Computed values

crystal; space group; case; method; remark; result; lab value
Pb2HfZrO6; P4/mmm; at 8 GPa; LDA; -; wavenumber of the lowest-lying optical phonon at the Brillouin zone centre (negative if imaginary) -143.2 cm^-1; -
NbAlLu4O10; #9; biaxially strained by -3.6% in the (100) plane; GGA-PBE; doubtful; hole conductivity effective mass (directional harmonic mean) 4.647 m₀; -
Ti5TlSe8; #12; under 3 GPa; PET-MAD-S 1.6 (machine-learned potential); -; cell volume per atom 21 Å³/atom; Ti5TlSe8 (C2/m) at ambient pressure: volume = 21.22 Å³/atom (diffraction)
h-MgO; P63/mmc; -; GGA-PBE; -; relative energy vs. the R-3m polymorph -23.03 meV per atom; -
RePtSe2Te2; #6; -; vdW-DF-cx; -; heat of formation 0.0 eV/atom; -
SiO2; #180; biaxially strained by -0.75% in the (10-10) plane; MACE-MPA-0 (machine-learned potential); -; "ΔE vs. the undeformed cell 1.059 meV per atom; average in-plane stress (tensile positive) -1.620 GPa"; -
NaCl-type BaTe; -; -; GGA-PBE; -; cell volume per atom 44 Å³/atom; volume = 42.62 Å³/atom (diffraction)
Zn3Mg2O5; #44; -; RPBE; doubtful: it includes the strain energy of another functional's geometry; heat of formation -1.8 eV/atom; -
InZnFeCr; #99; lattice fixed to that of CrFeZnAl; GGA-PBE; -; "average distance from each atom to its closest neighbor 2.547 Å; mean distance between the indium site and the 14 closest atoms 2.809 Å"; -
wurtzite BeSe; P63mc; +1.5% biaxial strain in the (0001) plane; r²SCAN; -; "ΔE vs. the undeformed cell 4.302 meV per atom; average in-plane stress (tensile positive) 2.792 GPa"; -
zinc-blende GaN; #216; -; GW (G0W0 from PBE); -; theoretical direct band gap 2.426 eV; band gap = 3.3 eV (zincblende, 0 K, direct)
MgPbS2; #166; -; GGA-PBEsol; -; wavenumber of the lowest-lying optical phonon at the Brillouin zone centre (negative if imaginary) 84.99 cm^-1; -
VF2; #136; biaxially strained by +1% in the (001) plane; GGA-PBE; -; magnetic moment 1.0 μB/atom; -
Pt3SSe5; P3m1; on the lattice of Sn3SSe5; rev-vdW-DF2; -; hole conductivity effective mass (directional harmonic mean) 0.815 m₀; -
GaB2N2P; #156; -; GGA-PBEsol; -; "unit cell dimension a 3.005 Å; length of lattice vector c 7.423 Å; mass per unit volume 4.300 g/cc; average distance from each atom to its closest neighbor 1.749 Å; smallest first-neighbour distance of nitrogen 1.560 Å; longest N bond length in the first coordination shell 1.955 Å"; -
TaSbO5; #12; -; GGA-PBEsol; -; theoretical bandgap 1.7 eV; -
Sr2HfSnO6; P4/m; -; MACE-MPA-0 (machine-learned potential); -; wavenumber of the lowest-lying optical phonon at the Brillouin zone centre (negative if imaginary) 50.93 cm^-1; -
RhNiCu; P3m1; -; LDA; doubtful: it includes the strain energy of another functional's geometry; heat of formation 0.1 eV/atom; -
Au2O3I; R-3m; -; GGA-PBEsol; -; cell volume per atom 17 Å³/atom; -
Ti2HfN3; #12; +3% equibiaxial strain in (001), other strain components zero; GGA-PBE; -; "mean density of states in a window of roughly ±0.4 eV centred on E_F 0.431 states/eV per atom; ΔE vs. the undeformed cell 33.15 meV per atom; average in-plane stress (tensile positive) 15.88 GPa"; -
SnPbS3; #160; biaxially strained by +0.8% in the (0001) plane; rev-vdW-DF2; -; "ΔE vs. the undeformed cell 0.626 meV per atom; average in-plane stress (tensile positive) 0.499 GPa"; -
VTi4CN4; #71; -; GGA-PBEsol; -; heat of formation -1.6 eV/atom; -
SnTeO4; Cmmm; -; PBE+D3(BJ); without LO-TO splitting; highest phonon wavenumber at q = 0 (without LO–TO splitting) 643 cm^-1; -
SnGe3Te4; C2/m; -2.4% uniaxial strain along [100]; LDA; -; cell volume per atom 26 Å³/atom; -
GaInPAs; #8; biaxially strained by -3% in the (001) plane; GGA-PBE; -; cell volume per atom 24 Å³/atom; -
Ge5C3; #215; +2% uniaxial strain parallel to [001]; B3LYP; -; theoretical direct band gap 0.545 eV; -
GeSb2SeTe3; -; ultrathin sheet, uniaxial ε = +1% along the shortest lattice translation; GGA-PBEsol; -; theoretical bandgap 0.5 eV; -
Sn3S4Se2; -; ultrathin sheet, +1.5% in-plane biaxial strain; GGA-PBEsol; -; "average distance from each atom to its closest neighbor 2.614 Å; thickness between the outermost atoms 3.067 Å; smallest first-neighbour distance of selenium 2.694 Å; longest Se bond length in the first coordination shell 2.711 Å"; -
Zn3Cs2N2Se; #191; under 4.5 GPa; GGA-PBE; -; "unit cell dimension a 6.194 Å; length of lattice vector c 6.351 Å; mass per unit volume 4.478 g/cc; average distance from each atom to its closest neighbor 2.358 Å; smallest first-neighbour distance of nitrogen 1.788 Å; longest N bond length in the first coordination shell 1.788 Å"; -
InS; #160; lattice fixed to that of InSe; PBE+D3(BJ); -; wavenumber of the lowest-lying optical phonon at the Brillouin zone centre (negative if imaginary) 43.60 cm^-1; -
Hf4ZrC4P; R3m; -; GGA-PBE; -; heat of formation -1.1 eV/atom; -
NbP; #109; -; GGA-PBE; without LO-TO splitting; highest phonon wavenumber at q = 0 (without LO–TO splitting) 381 cm^-1; highest zone-centre phonon = 389.2 cm⁻¹ (non-centrosymmetric body-centred tetragonal (NbAs type), single crystal, 300 K, polarized micro-Raman)